PBE0@PBE gives Li₄TeO₅ [P1̄] (ε_biax = -4.5% in the (010) plane, all other strains zero) a theoretical band gap of 5.8 eV.

PET-OMat-S (machine-learned potential) predicts that the iron cobalt boride FeCoB₂ [P2₁/m] (biaxial ε∥ = -1%, (100) plane) has an energy relative to the unstrained cell of 2.550 meV/atom and a mean in-plane stress, positive in tension of -5.222 GPa.

GW (G₀W₀@PBEsol) predicts that ordered Ga₀.₂₅Al₀.₇₅P₀.₅As₀.₅ [P3m1] has a theoretical band gap of 1.9 eV.

PBEsol predicts that ordered Sn₀.₂₅Ge₀.₇₅Te [Cm] has a volume of 27 Å³/atom.

PET-OMAD-S (machine-learned potential) predicts that TlSbSe2 [R-3m] has a volume of 27 Å³/atom. Measurements on TlSbSe2 (Cmmm) find a volume of 28.21 Å³/atom (diffraction).

PBE predicts that TaCo intermetallic [Pm3̄m] (remark: not the ground state; doubtful) has a density of states within about 0.2 eV of the Fermi level of 0.713 states/eV per atom.

PW91 gives an ultrathin sheet of GaSBr a mean electron mass of 0.76 m_e.

PBEsol gives ordered Ga₀.₇₅Al₀.₂₅N [P4̄3m] (remark: without LO-TO splitting) a top optical phonon of 693 cm-1.